| Formula | Space group | Case | Method | Remark | Result | expt. |
|---|---|---|---|---|---|---|
| lithium cuprate | C2/m | $\mathrm{Mg_{Li}}$ defect, 1 in 12 | PBEsol | - | density of states within about 0.4 eV of the Fermi level 0.209 states/eV per atom; spin polarisation near the Fermi level -67.28 %; net spin moment of the cell 4.999 μB; largest spin moment on one atom 0.517 μB | - |
| Na2AgAsS4 | I-4 | - | PBEsol | - | shear modulus (Hill average) 10.33 GPa; Young's modulus (Hill average) 27.93 GPa; elastic constant C11 58.22 GPa; elastic constant C12 30.04 GPa; elastic constant C13 23.57 GPa | - |
| PdCu2In | P4/mmm | Co substituting for Cu, 1 in 16 | r2SCAN | - | density of states within about 0.4 eV of the Fermi level 0.356 states/eV per atom; spin polarisation near the Fermi level -1.67 %; net spin moment of the cell 1.693 μB; largest spin moment on one atom 1.847 μB | - |
| Sr$_{3}$Ga$_{4}$ | Immm | - | PBEsol | - | formation energy -0.5 eV/atom | - |
| NaSO$_{2}$Br (010) | P2$_{1}$/m | 11.0 Å film | PBEsol | - | electron affinity 4.7 eV | - |
| MgTi | P4/nmm | - | r2SCAN | - | formation energy 0.0 eV/atom | - |
| Sr$_{2}$MgAu$_{4}$Ge$_{3}$ | C222 | $\mathrm{Ga_{Ge}}$ defect (4-fold site), 1 in 9 | r2SCAN | - | density of states within about 0.4 eV of the Fermi level 0.409 states/eV per atom | - |
| YbNi$_{2}$Ge$_{2}$ (100) | I4/mmm | 4.0 Å film | PET-OMat-S (machine-learned potential) | - | surface energy 1.2 J/m2 | - |
| RhPt$_{2}$Sn$_{4}$ (10$\bar{1}$1) | R$\bar{3}$m | 7.2 Å film | HSE06 | doubtful: it includes the strain energy of another functional's geometry | surface energy 0.9 J/m2 | - |
| MnWFeB$_{2}$ | Cmmm | - | PBEsol+SOC | - | calculated band gap 0.0 eV | - |
| TaReSi | P$\bar{6}$2m | - | HSE06 | - | calculated band gap 0.0 eV | TaReSi (Ima2): band gap 0 eV (a metal, no gap) |
| OsTlOCl$_{4}$ | - | $\mathrm{N_{O}}$ defect in a sheet, 1 in 4 | PBEsol | - | work function 6.3 eV | - |
| ordered In$_{0.75}$Al$_{0.25}$P$_{0.5}$Sb$_{0.5}$ | Fmm2 | - | r2SCAN | - | lattice constant a 8.609 Å; lattice constant b 8.688 Å; lattice constant c 12.27 Å | - |
| CdHg$_{2}$S$_{2}$Se | Cmc2$_{1}$ | - | N12-SX | - | calculated band gap 0.8 eV | - |
| Zr$_{5}$Ge$_{2}$Sb | Fmmm | - | HSE06 | - | density of states within about 0.4 eV of the Fermi level 0.678 states/eV per atom | - |
| InAsS$_{4}$ | I$\bar{4}$ | $\mathrm{Ru_{As}}$ defect, 1 in 5 | PBEsol | - | net spin moment of the cell 0.999 μB; largest spin moment on one atom 0.447 μB | - |